First-principles data

Y2CoMoO6 (R-3)
functional: r2SCAN-L
remark: not the ground state
maximum site-projected spin moment: 1.342 μ_B

HfCu6Sb (P4/mmm)
functional: WC
average DOS within approximately ±0.2 eV of the Fermi level: 0.359 states/eV per atom

Zn4Sn3SiP8 (C2), under biaxial strain of -1.2% in the (001) plane
functional: HSE06 hybrid DFT
longest Sn–X distance (X = first-shell neighbor): 2.510 angstrom
ε_zz (z normal to the (001) plane): 0.733 %

Zr2Pt2Te3Se5 (Pm), -0.8% uniaxial strain along [010]
functional: r2SCAN+rVV10
cell parameter a: 6.683 angstrom
b-axis length: 3.822 angstrom
c lattice constant: 12.02 angstrom
D_calc: 7.307 g cm⁻³
average nearest-neighbor distance ⟨d_NN⟩: 2.656 angstrom
smallest first-neighbour distance of platinum: 2.567 angstrom

Sr2CrNbO6 (C2/m), (010)-layered antiferromagnetic order
functional: r2SCAN meta-GGA
calculated energy gap: 1.52 eV
experiment: Sr2CrNbO6 (Fm-3m): band gap 2.36 eV (diffuse reflectance)

RuBi4Br2 (I4/m), +3% biaxial strain in (110), no Poisson relaxation
functional: r2SCAN+D3(BJ)
m_e*: 0.79 m_0

L12 VCo3
functional: TM
average DOS within approximately ±0.2 eV of the Fermi level: 0.703 states/eV per atom
mean Fermi speed: 2.946 10⁵ m/s

NbCoNiAl (F-43m)
functional: DFT-LDA
average DOS within approximately ±0.2 eV of the Fermi level: 1.111 states/eV per atom
mean Fermi speed: 1.981 10⁵ m/s
maximum site-projected spin moment: 0.000 μ_B

Sr3NbFe2O9 (P-3m1)
functional: DFT (PBEsol)
bulk modulus: 150 GPa

calcium arsenide (P6_3/mmc)
functional: DFT (PBEsol)
calculated smallest valence-to-conduction band gap at the same k-point: 1.510 eV

LiCd2InSe4 (I-42m), under biaxial strain of +3% in the (001) plane
functional: PET-OMat-S (machine-learned potential)
mean atomic volume: 29.0 A^3/atom

Ti3FeRh2 (P4/mmm)
functional: PET-OMat-S (machine-learned potential)
Hill-averaged shear modulus G_H: 60.03 GPa
aggregate Young's modulus Y (VRH): 162.1 GPa
C11: 281.8 GPa
C12: 114.9 GPa
C13: 143.9 GPa
C33: 250.0 GPa